Calculated properties

Task: estimate the DFT (r2SCAN) result for PaPt3 (Pm-3m, No. 221).
Answer: maximum local magnetic moment 0.73 μB, J_s 0.16 T, absolute spin polarisation at the Fermi level 85 % and energy gain of the FM state over the most stable alternative spin configuration 11 meV per magnetic atom

Task: estimate the DFT (r2SCAN) result for the (110) surface of Mg4Co2Pd5Sb4 (P-42m, No. 111).
Answer: γ_surf 0.77 J/m2

Task: estimate the DFT (PBEsol) result for TiTa7Fe4Ir6Sn8 (P-4m2, No. 115).
Answer: bulk modulus B_0 197 GPa

Q: What does DFT (r2SCAN) give for NaGaH4 (I4_1/a, No. 88)?
A: The formation enthalpy is -0.16 eV per atom.

Experimentally, BiNbO4 (P-1) has an optical gap of 3.36 eV (at an unstated temperature, by diffuse reflectance, on a polycrystal).
Q: What does DFT (r2SCAN) give for BiNbO4 (P63)?
A: The theoretical E_g (direct) is 3.73 eV.

Q: What does DFT (r2SCAN) give for Nb2VN3 (P6_3/mmc, No. 194)?
A: The bulk modulus B_0 is 306 GPa.

Q: What does DFT (r2SCAN) give for Fe3Zn3Ge4 (Im-3m, No. 229)?
A: The total magnetic moment per atom is 0.00 μB per atom.

Task: estimate the DFT (PBEsol) result for the (111) surface of CsMoO3F (P-42_1m, No. 113).
Answer: γ_surf 0.32 J/m2